First-principles data

NiSO3 (Pnma) by PBE+U => lattice constant a 5.987 Å, lattice constant b 7.565 Å, lattice constant c 4.761 Å
cubic CFeMg2Ti3 (Fd-3m) by DFT (PBE) => lattice constant a 11.85 Å
tetragonal CCr2Fe2 (P4/mmm) by DFT (PBE) (remark: doubtful) => lattice constant a 3.667 Å, lattice constant c 3.833 Å, density 7.334 g/cm³, mean distance to the nearest neighbour 2.002 Å
monoclinic Hf3N4Zr3 (Cm) by DFT (PBEsol) => lattice constant a 15.64 Å, lattice constant b 3.211 Å, lattice constant c 5.561 Å, density 10.36 g/cm³, mean distance to the nearest neighbour 2.254 Å, β of the conventional cell 96.83 °
Ti3N2O3 (Cmcm), at 6 GPa by DFT (PBE) => lattice constant a 3.811 Å, lattice constant b 9.684 Å, lattice constant c 9.787 Å, density 4.039 g/cm³, mean distance to the nearest neighbour 1.953 Å, mean distance from the Ti site to its 6 nearest neighbours 1.999 Å
rhombohedral Sb2Se2Te (R3m) by rev-vdW-DF2 => lattice constant a 4.145 Å, lattice constant c 29.11 Å, density 6.085 g/cm³, mean distance to the nearest neighbour 2.932 Å; vs experimental value: a = 4.112, c = 29.495 Å (diffraction)
tetragonal Fe2Mn2Ni3Pd (P4mm), uniaxially strained by -0.75% along [001] by DFT (PBEsol) => lattice constant a 2.641 Å, lattice constant c 13.62 Å, density 8.815 g/cm³, mean distance to the nearest neighbour 2.496 Å, shortest distance from Fe to its first shell of neighbours 2.462 Å, longest distance from Fe to its first shell of neighbours 2.641 Å
Se4TiZr, free-standing 2D crystal by DFT (PBE) => lattice constant a 3.675 Å, lattice constant b 6.368 Å, mean distance to the nearest neighbour 2.606 Å, height between the outermost atoms 3.180 Å, shortest distance from Zr to its first shell of neighbours 2.684 Å, longest distance from Zr to its first shell of neighbours 2.684 Å
cubic CdCoHo4 (F-43m) by DFT (PBE) => lattice constant a 13.36 Å
trigonal NiPtRu2 (P3m1), (0001) plane strained biaxially by -1% by r2SCAN meta-GGA => lattice constant a 2.682 Å, lattice constant c 8.507 Å, density 14.29 g/cm³, mean distance to the nearest neighbour 2.568 Å, shortest distance from Pt to its first shell of neighbours 2.644 Å, longest distance from Pt to its first shell of neighbours 2.780 Å
orthorhombic Co4MoNi2Ta (Amm2) by DFT-LDA => lattice constant a 4.050 Å, lattice constant b 5.093 Å, lattice constant c 8.632 Å, density 11.75 g/cm³, mean distance to the nearest neighbour 2.439 Å, shortest distance from Ni to its first shell of neighbours 2.400 Å
In2AlAsSb2 (F222), -1.5% biaxial strain in the (001) plane by DFT (PBEsol) => lattice constant a 3.032 Å, lattice constant b 7.730 Å, lattice constant c 24.11 Å, density 6.759 g/cm³, mean distance to the nearest neighbour 2.801 Å, shortest distance from Al to its first shell of neighbours 2.783 Å
trigonal CrN4NbW2 (P3m1), (0001) plane strained biaxially by -1% by r2SCAN meta-GGA => lattice constant a 2.812 Å, lattice constant c 22.57 Å, density 12.22 g/cm³, mean distance to the nearest neighbour 2.120 Å, shortest distance from W to its first shell of neighbours 2.106 Å, longest distance from W to its first shell of neighbours 2.256 Å
hexagonal BGaSbTi6 (P-6), at a pressure of 8 GPa by DFT (PBE) => lattice constant a 6.883 Å, lattice constant c 3.339 Å, density 5.932 g/cm³, mean distance to the nearest neighbour 2.507 Å, shortest distance from Sb to its first shell of neighbours 2.746 Å, longest distance from Sb to its first shell of neighbours 2.755 Å
trigonal GeSe4Sn (P-3m1), uniaxially strained by -1.2% along [0001] by r2SCAN+D3(BJ) => lattice constant a 3.716 Å, lattice constant c 12.19 Å, density 5.775 g/cm³, mean distance to the nearest neighbour 2.638 Å, shortest distance from Sn to its first shell of neighbours 2.682 Å, longest distance from Sn to its first shell of neighbours 2.682 Å
HfTi2VO8 (Pmmm) by DFT (PBE) => lattice constant a 3.037 Å, lattice constant b 6.588 Å, lattice constant c 6.635 Å, density 5.668 g/cm³, mean distance to the nearest neighbour 1.969 Å
rhombohedral S2TaY (R-3m) by DFT (PBE) => lattice constant a 3.810 Å, lattice constant c 17.41 Å, density 7.599 g/cm³, mean distance to the nearest neighbour 2.598 Å
Lu2CoIn3 (P63/mmc), no spin by DFT (PBEsol) => lattice constant a 5.748 Å, lattice constant c 8.646 Å, density 10.11 g/cm³, mean distance to the nearest neighbour 2.851 Å
Mg7SeTe6 (R-3m), -1.2% biaxial strain in the (0001) plane by DFT (PBE) => lattice constant a 4.129 Å, lattice constant c 72.13 Å, density 4.747 g/cm³, mean distance to the nearest neighbour 2.930 Å, shortest distance from Se to its first shell of neighbours 2.835 Å, longest distance from Se to its first shell of neighbours 2.835 Å
orthorhombic Al13CdCo2 (Amm2), (001) plane strained biaxially by -1% by DFT (PBE) => lattice constant a 8.463 Å, lattice constant b 5.229 Å, lattice constant c 11.89 Å, density 3.667 g/cm³, mean distance to the nearest neighbour 2.537 Å, shortest distance from Co to its first shell of neighbours 2.438 Å
monoclinic C2Ge2PbSi3 (Pm), at a pressure of 20 GPa by r2SCAN meta-GGA => lattice constant a 4.766 Å, lattice constant b 3.002 Å, density 6.807 g/cm³, mean distance to the nearest neighbour 2.019 Å, mean distance from the Pb site to its first shell of neighbours 2.312 Å
orthorhombic Al2AsB2N3 (Pmm2), at a pressure of 4 GPa by rVV10 => lattice constant a 3.020 Å, lattice constant b 6.415 Å, lattice constant c 5.306 Å, density 3.110 g/cm³, mean distance to the nearest neighbour 1.689 Å, shortest distance from As to its first shell of neighbours 1.915 Å
cubic O3RuSr (Pm-3m), at a pressure of 2.5 GPa by DFT (PBE) => lattice constant a 3.943 Å, density 6.411 g/cm³, mean distance to the nearest neighbour 2.135 Å, shortest distance from Sr to its first shell of neighbours 2.788 Å, longest distance from Sr to its first shell of neighbours 2.788 Å, change in volume -1.497 %; vs experimental value: O3RuSr (orthorhombic perovskite, Pnma) at ambient pressure: density = 6518 kg/m³
YFe8Al4 (I4/mmm) by DFT (PBE) => lattice constant a 8.489 Å, lattice constant c 4.940 Å